Calculated properties

r²SCAN run on CuLa2 (space group C2/m, #12) finished: heat of formation = -0.09 eV/atom
r2SCAN+D4 run on germanium monohydride (GeH) (space group P63mc, #186) finished: heat of formation = 0.10 eV/atom
r²SCAN run on BiAuZr6 (space group Pm-3, #200) finished: heat of formation = -0.33 eV/atom
r2SCAN+rVV10 run on CsBH4 (space group P42/nmc) finished: heat of formation = -0.47 eV/atom; vs lab value: CsBH4 (face-centred cubic, Fm-3m): formation enthalpy = -63 kcal/mol (298 K)
r2SCAN+rVV10 run on CuSbSe2 (space group Cmc21) finished: heat of formation = -0.21 eV/atom; vs lab value: CuSbSe2 (Pnma): formation enthalpy = -98.4 kJ/mol (at 298 K, by electromotive force measurements)
GGA-PBEsol run on Ti7C (space group R3m, #160) finished: heat of formation = -0.23 eV/atom
r²SCAN run on Pd2Na (space group P6/mmm, #191) finished: heat of formation = 0.02 eV/atom
r²SCAN run on Nb3FeN3 (space group Pmma, #51) finished: heat of formation = -0.81 eV/atom